First-principles data

compound & symmetry & system & theory & remark & result & measured \\
\hline
RaSr2F6 & I4/mmm & (100) surface, 6.3 Å film & HSE12 & - & ionization potential (IP) 8.0 eV & - \\
Ba2Sr3Pd & Immm & (010)-oriented surface, 11.9 Å film & r2SCAN & - & specific surface energy 0.4 J/m^2 & - \\
Re2SSeTe2 & P-1 & - & MACE-MPA-0+D3(BJ) (machine-learned potential) & - & modulus of rigidity (Hill average) 38.44 GPa; Hill-averaged Young's modulus 99.55 GPa; Poisson's ratio ν_H in the Hill approximation 0.295 & - \\
CaSb2O4 & C2/m & sheet, 2 layers & r2SCAN+rVV10 & - & cleavage energy E_cl 0.3 J/m^2 & - \\
RbLiCd3O4 & Cm & (010)-oriented surface, 3.7 Å film & GAM & - & ionization potential (IP) 3.5 eV & - \\
CaSb & P-62m & Bi substituting for Sb (site 2 of 2), 1 in 18 & r2SCAN+D3(BJ) & - & ΔE_sub 0.3 eV & - \\
NaLi7 & Im-3m & - & r2SCAN & - & B_0 12 GPa & - \\
TiIrCuAl & F-43m & (110)-oriented surface, 4.3 Å film & HSE06 & - & electronic density of states near the Fermi level (within about 0.2 eV) 0.751 states/eV per atom & - \\
InB3N4 & P3m1 & - & HSE06 & doubtful & computed largest energy gap near the Fermi level 0.949 eV & - \\
6R-tantalum disulfide & - & silicon atom occupying a sulfur lattice site (Si_S) (site 3 of 4), 1 in 16 & rVV10 & - & electronic density of states near the Fermi level (within about 0.4 eV) 0.576 states/eV per atom & - \\
FeAsSe & P21/c & - & r2SCAN & - & lattice constant a 5.896 Å; lattice parameter b 5.838 Å; lattice constant c 5.936 Å; crystal density 7.401 g/cm³; average nearest-neighbor distance 2.333 Å; angle β between the conventional lattice vectors a and c 112.9 ° & a = 5.959, b = 5.875, c = 5.998 Å (synchrotron powder X-ray diffraction, on the paper's own axes), density 7.24 g/cm³ (arsenopyrite type, 298 K, X-ray density) \\
Ti5Ga2N3 & R-3m & - & PET-OMat-S (machine-learned potential) & - & C44 121.1 GPa; Poisson's ratio ν_H in the Hill approximation 0.230 & - \\
Fr2Se & Fm-3m & (110)-oriented surface, 14.9 Å film & PBEsol & - & electron affinity χ 1.9 eV & - \\
Nb2CSi & P63/mmc & - & rev-vdW-DF2 & - & computed band gap 0.0 eV & - \\
Ti4Ru5Ga & P4/mmm & Si substituting for Ga, 1 in 4 & HSE06 & - & ΔE_sub -0.7 eV & - \\
ScZrTiAl & P4/nmm & (100)-oriented surface, 6.2 Å film & HSE06 & - & electron work function 3.6 eV & - \\
BaCoO3 (barium cobaltite) & Cmcm & (100)-oriented surface, 5.7 Å film & PBEsol & doubtful & electron work function 3.5 eV & - \\
Ir2CoZn & - & thin film exposing the (100) face, about 9 Å thick, with Mn for the outermost Co & HSE06 & - & computed band gap 0.0 eV & - \\
inverse perovskite Ca3TlN & - & neutral calcium vacancy (V_Ca), 40-atom cell, from the pure elements & PET-OMat-S (machine-learned potential) & - & E_f 2.5 eV & - \\
TiNb2Ru3 & P-3m1 & (11-20)-oriented surface, 6.6 Å film & HSE12 & doubtful: it includes the strain energy of another functional's geometry & specific surface energy 2.3 J/m^2 & - \\
K2B2ZrO6 & R-3m & Sr substituting for K, 1 in 8 & PBEsol & doubtful & ΔE_sub 0.1 eV & - \\
Zr3Ti4NiSi8 & Pm & neutral zirconium vacancy (V_Zr) (site 2 of 3), 32-atom cell, from the pure elements & r2SCAN & - & E_f 3.5 eV & - \\
PdNiGeSi & Pmn21 & (100) surface, 8.3 Å film & PBEsol & - & electron work function 4.7 eV & - \\
CuAl8 & I4/mmm & (110)-oriented surface, 11.9 Å film & r2SCAN & - & average nearest-neighbor distance 2.737 Å; z_max − z_min of the slab's atomic positions 9.910 Å; shortest interatomic distance 2.719 Å & - \\
YTlSSe & P63mc & (11-20) surface, 8.0 Å film & r2SCAN & - & ionization potential (IP) 4.8 eV & - \\
Pd3Se2 & Cmcm & (100)-oriented surface, 5.4 Å film & vdW-DF-C09 & doubtful & electronic density of states near the Fermi level (within about 0.2 eV) 0.466 states/eV per atom & - \\
MnRuCoGa & F-43m & neutral Ru-on-Co antisite, 32-atom cell & PBEsol & - & electronic density of states near the Fermi level (within about 0.4 eV) 0.697 states/eV per atom; spin polarization near E_F 73.56 %; total spin magnetic moment of the cell 23.61 Bohr magnetons; maximum local spin moment 2.625 Bohr magnetons & - \\
Pt7Cu & Fm-3m & Cd substituting for Cu, 1 in 4 & PBEsol & - & ΔE_sub -0.5 eV & - \\
Ca2ScPd3 & - & (101) film, about 10 Å thick (on the ordered crystal's own axes), with Li for the outermost Ca & r2SCAN & - & computed band gap 0.0 eV & - \\
SrZnBiSb & I4/mmm & (100)-oriented surface, 11.2 Å film & SG4 & - & electron work function 3.9 eV & - \\
Sr2Sb2O7 (strontium pyroantimonate) & Imma & nitrogen atom occupying an oxygen lattice site (N_O) (site 2 of 3), 1 in 28 & SOGGA11 & - & total spin magnetic moment of the cell 1 Bohr magnetons; maximum local spin moment 0.573 Bohr magnetons & - \\
Ta3Nb3W4Mo2 & I4/mmm & - & PBEsol & - & electronic density of states near the Fermi level (within about 0.4 eV) 0.720 states/eV per atom; formation energy referenced to the P4/mmm phases of Ta3W2Mo and Nb3W2Mo 0.094 meV/atom & - \\